DFT results

crystal; symmetry; system; method; remark; result; experimental value
C10H6Cl2N2O4; P-1; +2% biaxial (001) strain at constant perpendicular cell length; HSE06+D3(BJ); -; calculated E_gap 2.5 eV; -
As2Se3 (arsenic triselenide); C2/m; -; PBE0; -; calculated E_gap 1.6 eV; As2Se3 (amorphous): optical gap = 1.76 eV (Tauc plot)
CrMo7; P4/mmm; -; LDA; -; density of states within about 0.2 eV of the Fermi energy 0.647 states/eV per atom; -
Ti3TaCo4; R-3m; -; EAM (force field); without LO-TO splitting; highest optical phonon frequency at Γ 274 cm-1; -
Zn2LaSi2; P4/mmm; -; HSE12s; -; density of states within about 0.2 eV of the Fermi energy 0.241 states/eV per atom; -
VMn2; Fd-3m; -; PBEsol; -; bulk modulus B_0 272 GPa; -
AgCuHgSnTe4; I-4; +1.5% uniaxial strain along [100]; HSE06; -; calculated minimum direct band gap 0.226 eV; -
CaSnTe2; P4/mmm; -; r2SCAN; -; ΔH_f -1.1 eV per atom; -
Zn3S2Te; P63mc; -; r2SCAN; -; hole conductivity effective mass (directional harmonic mean) 0.336 m₀; -
HfInS2; R-3m; -; PBEsol; -; V/N 23 Å³/atom; -
Cs4CdZnGe2; C2/m; +1.5% biaxial strain in the (001) plane; PBEsol; doubtful: the gap is so narrow that the bands may be inverted; hole conductivity effective mass (directional harmonic mean) 0.455 m₀; -
Gd2CuPtAl8Ge4; C2/m; -; SevenNet-l3i5 (machine-learned potential); -; ΔH_f -0.5 eV per atom; -
Ag2Ni5; I4/mmm; -; PBEsol; -; V/N 12 Å³/atom; -
MnAs2O6; P-31m; -; HSE06; -; calculated E_gap 3.1 eV; -
Ba2Zn2AsSbF2; P4mm; -; PBEsol; -; V/N 22 Å³/atom; -
Se; C2221; -2% uniaxial strain along [010]; GW (G0W0@r²SCAN); -; calculated minimum direct band gap 2.141 eV; unstrained Se (P3221): smallest direct gap = 1.95 eV (at an unstated temperature)